DFT results

## TaNS (P6_3mc)
r²SCAN+rVV10 results
heat of formation: -1.14 eV atom⁻¹

## LiNbN2 (Fdd2)
HSE06 results
theoretical electronic band gap: 1.15 eV

## CrCl3 (P6_3/mcm)
r²SCAN+rVV10 results
ρ: 2.83 g/cm³
energy relative to the most stable decomposition products: 42 meV atom⁻¹
cohesive energy of the solid: 3.47 eV atom⁻¹
experiment: CrCl3 (phase not stated): density = 2.95 g/cm³ (X-ray), cohesive energy = 3.19 eV per atom (heats of formation)

## CrB-type SrSi, compare: elements
BEEF-vdW results
BEEF-vdW formation energy: -0.462 eV atom⁻¹
standard deviation σ_BEEF of the formation energy E_f: 0.087 eV atom⁻¹
experiment: formation enthalpy = -103.4 kJ/mol (powder, 298 K, Knudsen effusion mass spectrometry and weight loss)

## Sc2TiBe3Si3 (P-62m)
r²SCAN results
magnetic moment: 0.00 Bohr magnetons per atom

## Mn3CoC (Pm-3m)
r²SCAN results
cell volume per atom: 11.9 A^3/atom

## K2FeIO6 (P-31c)
r²SCAN+U results
maximum local moment m_max: 4.00 Bohr magnetons
magnetisation μ_0M: 0.00 T
energy of the lowest non-ferromagnetic order relative to the ferromagnetic state: -8 meV per magnetic atom

## K2MnF6 (P-3m1)
r²SCAN+U results
theoretical electronic band gap: 4.02 eV